{"compound": "ScAlN₂", "space_group": "Pna2₁", "method": "HSEsol", "average volume per atom [Å^3/atom]": 11.8}
{"compound": "Li₁₆BeCl₁₈", "space_group": "C222", "method": "r²SCAN", "bulk modulus K [GPa]": 25}
{"compound": "(Se₄S₂)(Se₆)₂", "space_group": "P1̄", "method": "r2SCAN+rVV10", "largest principal value of the r2SCAN BTE lattice thermal conductivity tensor at 300 K [W m⁻¹ K⁻¹]": 1.05}
{"compound": "CoOs₂As₆", "space_group": "P1̄", "method": "r²SCAN", "magnetization M [Bohr magnetons per atom]": 0.00}
{"compound": "LiCuB3N3I2", "space_group": "P21", "system": "no spin", "method": "r2SCAN+rVV10", "average volume per atom [Å^3/atom]": 17.5}
{"compound": "YBeSi", "space_group": "P63/mmc", "system": "spin-orbit: if heavy", "method": "r²SCAN", "electrical resistivity of a square nanowire 8 nm wide at 300 K (r2SCAN, with any SOC correction) [μΩ cm]": 29.0}
{"compound": "Ga₃Mo₂S₇", "space_group": "P6̄", "method": "TASK", "computed Eg [eV]": 1.63}
{"compound": "CoPtP₃S", "space_group": "P2₁", "system": "spin polarization neglected", "method": "r²SCAN", "G-modulus [GPa]": 128, "Young's modulus E [GPa]": 307}
{"compound": "Sc2O2S", "space_group": "P-3m1", "method": "r²SCAN", "enthalpy of formation [eV per atom]": -3.33, "observed": "Sc2O2S (hexagonal, P63/mmc): formation enthalpy = -1828 kJ/mol, or -3.789 eV/atom (298 K)"}
{"compound": "Al₃B₈", "space_group": "Fmmm", "method": "r²SCAN", "enthalpy of formation [eV per atom]": -0.01}
{"compound": "sodium azide", "space_group": "I4/mcm", "method": "HSE06", "HSE06 bulk modulus [GPa]": 30, "G_HSE06 [GPa]": 11, "Young's modulus E from the HSE06 hybrid functional [GPa]": 29, "observed": "NaN3 (C2/m): bulk modulus = 17.56 GPa (equation of state)"}
{"compound": "K₆SrBi", "space_group": "P4/nmm", "system": "wavelength: 633, thickness: 10", "method": "r²SCAN", "polarization-dependent reflectance difference (633 nm) [points]": 22, "red-green coordinate a* minus yellow-blue coordinate b*": 13}
{"compound": "SrAc₂H₄S₂", "space_group": "I4/mmm", "method": "r2SCAN, without spin-orbit coupling, over all directions", "me* [m_0]": 1.00}
{"compound": "Y₄NiAu₃", "space_group": "Pmm2", "method": "r²SCAN", "enthalpy of formation [eV per atom]": -0.80}
{"compound": "Y₂TaIr₂PtSb₃", "space_group": "I4̄m2", "method": "r²SCAN", "G-modulus [GPa]": 64, "Young's modulus E [GPa]": 165}
{"compound": "Pt₂SnO₆", "space_group": "P3̄1m", "method": "HSE06", "computed minimum vertical gap between the valence and conduction bands [eV]": 2.11}
{"compound": "Ce₃Be₃Al₂O₁₂ (110) surface", "space_group": "Ia3̄d", "method": "r²SCAN", "ionization potential (IP) [eV]": 6.27}
{"compound": "V₂BrClF₄", "space_group": "P2₁/m", "method": "r2SCAN+U+rVV10", "computed minimum vertical gap between the valence and conduction bands [eV]": 1.02}
{"compound": "Na₃Li(N₃)₄", "space_group": "P422", "method": "r²SCAN", "computed Eg [eV]": 4.09}
{"compound": "Ti₆PtPb", "space_group": "Pmna", "method": "r²SCAN", "remark": "the magnetic order is undecided", "maximum atomic magnetic moment μ_max [Bohr magnetons]": 0.39, "saturation magnetization [T]": 0.00, "abs(P(EF)) [%]": 0.00, "energy gain of the FM state over the most stable alternative spin configuration [meV per magnetic atom]": -3.8}
{"compound": "Ba₂Cd(BO₃)₂", "space_group": "Ccce", "method": "r2SCAN0", "high-frequency dielectric constant ε∞": 2.75, "frequency of the lowest-lying optic mode at the zone centre [cm^-1]": 26, "top of the phonon spectrum at Γ with the LO–TO correction applied [cm^-1]": 1428}
{"compound": "ZrTc₄Ge₃", "space_group": "Im3̄m", "method": "isotropic Eliashberg theory in r2SCAN", "isotropic Eliashberg Tc [K]": 0.9}
{"compound": "TlPbAl₃SiO₈", "space_group": "Pc", "method": "r²SCAN", "enthalpy of formation [eV per atom]": -2.71}
{"compound": "NdTiSbO6", "space_group": "P312", "method": "r2SCANh", "mass per unit volume [g/cm^3]": 5.75, "formation energy with respect to competing phases [meV per atom]": 2}